First-principles data

cubic AlNi7 (Fm-3m) was studied in r2SCAN meta-GGA, where its highest magnetic moment on any atom equals 0.89 μ_B, its Js equals 0.54 T, its abs((N_↑ − N_↓)/(N_↑ + N_↓)) at EF equals 64 % and its magnetic energy difference ΔE = E_other − EFM (lowest-energy other order) equals 37 meV per magnetic atom. tetragonal FeRh (P4/nmm) was studied in r2SCAN meta-GGA, where its highest magnetic moment on any atom equals 3.16 μ_B, its Js equals 1.79 T, its abs((N_↑ − N_↓)/(N_↑ + N_↓)) at EF equals 46 % and its magnetic energy difference ΔE = E_other − EFM (lowest-energy other order) equals 16 meV per magnetic atom. In experiments on FeRh (CsCl-type, Pm-3m), the saturation moment per atom is 1.85 μB (polycrystal, 52.0 at.% Rh; high-temperature ferromagnetic phase, extrapolated to 0 K, magnetization). In experiments on FeRh (Pm-3m), the ordered moment is 3.3 μB (for Fe, neutron diffraction). NaFeAs2O7 (P21/c) was studied in r2SCAN+U, where its highest magnetic moment on any atom equals 4.03 μ_B, its Js equals 0.00 T and its magnetic energy difference ΔE = E_other − EFM (lowest-energy other order) equals -17 meV per magnetic atom. tetragonal Al3HgIr2 (P4/nmm) was studied in r2SCAN meta-GGA (remark: the magnetic order is undecided), where its highest magnetic moment on any atom equals 0.20 μ_B, its Js equals 0.03 T, its abs((N_↑ − N_↓)/(N_↑ + N_↓)) at EF equals 2 % and its magnetic energy difference ΔE = E_other − EFM (lowest-energy other order) equals 0.0 meV per magnetic atom. tetragonal Ni15O16 (I4/mmm) was studied in r2SCAN+U, where its highest magnetic moment on any atom equals 1.66 μ_B, its Js equals 0.00 T and its magnetic energy difference ΔE = E_other − EFM (lowest-energy other order) equals -81 meV per magnetic atom. Within r2SCAN meta-GGA, Zr5Co4 (I-43m) is found to have a highest magnetic moment on any atom of 1.53 μ_B, a Js of 0.31 T, an abs((N_↑ − N_↓)/(N_↑ + N_↓)) at EF of 44 % and a magnetic energy difference ΔE = E_other − EFM (lowest-energy other order) of 7 meV per magnetic atom. monoclinic Cr2P (P21/m) was studied in r2SCAN meta-GGA, where its highest magnetic moment on any atom equals 2.11 μ_B, its Js equals 0.00 T, its abs((N_↑ − N_↓)/(N_↑ + N_↓)) at EF equals 0.00 % and its magnetic energy difference ΔE = E_other − EFM (lowest-energy other order) equals -139 meV per magnetic atom. Within r2SCAN+rVV10, rhombohedral Br12LiRhSc6 (R-3) is found to have a highest magnetic moment on any atom of 0.17 μ_B, a Js of 0.00 T and a magnetic energy difference ΔE = E_other − EFM (lowest-energy other order) of -3 meV per magnetic atom. ZrAu (P4mm) was studied in r2SCAN meta-GGA (remark: the magnetic order is undecided), where its highest magnetic moment on any atom equals 0.26 μ_B, its Js equals 0.00 T, its abs((N_↑ − N_↓)/(N_↑ + N_↓)) at EF equals 0.00 % and its magnetic energy difference ΔE = E_other − EFM (lowest-energy other order) equals -1 meV per magnetic atom. CoGa2 (P4/mmm) was studied in r2SCAN meta-GGA (remark: the magnetic order is undecided), where its highest magnetic moment on any atom equals 0.07 μ_B, its Js equals 0.02 T, its abs((N_↑ − N_↓)/(N_↑ + N_↓)) at EF equals 4 % and its magnetic energy difference ΔE = E_other − EFM (lowest-energy other order) equals 0.0 meV per magnetic atom. Within r2SCAN meta-GGA, monoclinic Ga2InTi6 (C2/m) is found to have a highest magnetic moment on any atom of 1.22 μ_B, a Js of 0.18 T, an abs((N_↑ − N_↓)/(N_↑ + N_↓)) at EF of 13 % and a magnetic energy difference ΔE = E_other − EFM (lowest-energy other order) of 43 meV per magnetic atom. hexagonal Cs3GdLu2O6 (P63/mcm) was studied in r2SCAN meta-GGA (remark: the magnetic order is undecided), where its highest magnetic moment on any atom equals 6.87 μ_B, its Js equals 0.38 T and its magnetic energy difference ΔE = E_other − EFM (lowest-energy other order) equals 0.0 meV per magnetic atom. Within r2SCAN+rVV10, orthorhombic Ag6Be2GaMoSn2Te12 (Fmm2) (remark: the magnetic order is undecided) is found to have a highest magnetic moment on any atom of 0.74 μ_B, a Js of 0.01 T, an abs((N_↑ − N_↓)/(N_↑ + N_↓)) at EF of 64 % and a magnetic energy difference ΔE = E_other − EFM (lowest-energy other order) of 1 meV per magnetic atom. tetragonal CoPt (I41/amd) was studied in r2SCAN meta-GGA, where its highest magnetic moment on any atom equals 2.14 μ_B, its Js equals 1.05 T, its abs((N_↑ − N_↓)/(N_↑ + N_↓)) at EF equals 55 % and its magnetic energy difference ΔE = E_other − EFM (lowest-energy other order) equals 94 meV per magnetic atom. Experimentally, CoPt (L1_0, P4/mmm) has a saturation magnetisation of 1.01 T (298 K). Experimentally, CoPt (P4/mmm) has an ordered moment of 1.7 μB (powder, for Co, neutron diffraction). Within r2SCAN meta-GGA, tetragonal CaCoN (P42/mmc) is found to have a highest magnetic moment on any atom of 1.40 μ_B, a Js of 0.00 T and a magnetic energy difference ΔE = E_other − EFM (lowest-energy other order) of -241 meV per magnetic atom. triclinic Mn2O6SbSc (P1) was studied in r2SCAN+U, where its highest magnetic moment on any atom equals 4.19 μ_B, its Js equals 0.00 T and its magnetic energy difference ΔE = E_other − EFM (lowest-energy other order) equals -13 meV per magnetic atom. Experiment gives Mn2O6SbSc (R3) an ordered moment of 4.62 μB (for Mn, 4 K, neutron powder diffraction).